Calculated properties

With GLLB-SC, we obtain for trirutile-type magnesium ditantalate (remark: doubtful: the k-points may have missed a band edge, or a crossing of bands) a mean electron mass of 1.66 m_e.

With GFN1-xTB (tight binding), we obtain for SiC (carborundum) in R-3m, #166 a volume of 11.7 Å³/atom. Experiment gives SiC (R3m) a volume of 10.33 Å³/atom (diffraction).

With WC, we obtain for Co6LiB4 in P-6m2, #187 (in the LiCo6P4 lattice) a spin polarisation near the Fermi level of -57.71 % and a largest spin moment on one atom of 1.229 μB.

With PET-MAD-S 1.6 (machine-learned potential), we obtain for SnPt2YP in P4/nmm, #129 (remark: without LO-TO splitting) a top optical phonon of 302 cm-1.

With PBEsol, we obtain for ordered Sn0.5Ge0.5Te in R-3m, #166 (-0.8% (0001) biaxial strain) an energy relative to the unstrained cell of 0.998 meV/atom and a mean in-plane stress, positive in tension of -0.642 GPa.

Calculations on Sc6InN7 in R-3m with PET-OMat-S (machine-learned potential) yield a bulk modulus of 191 GPa.

Calculations on L10 GaTi (+2.4% (001) biaxial strain) with PBE (remark: without LO-TO splitting) yield a top optical phonon of 257 cm-1.

Calculations on ordered In1.5Al0.5O3 in R3, #146 with MACE-MPA-0+D3(BJ) (machine-learned potential) yield an elastic constant C44 of 76.50 GPa.